First-principles data

1. Mn2CoB2 [P4/mbm]: r²SCAN shear modulus 160 GPa, Young's modulus 386 GPa
2. Y4Zr3O12 [P-1, No. 2]: evGW0 theoretical band gap 6.66 eV
3. Rb3Au7 [Cmmm], no spin: r²SCAN theoretical band gap 0.00 eV
4. spinel iron orthogermanate: r²SCAN+U volume 10.7 Å³ per atom; vs expt.: volume 10.63 Å³/atom (diffraction)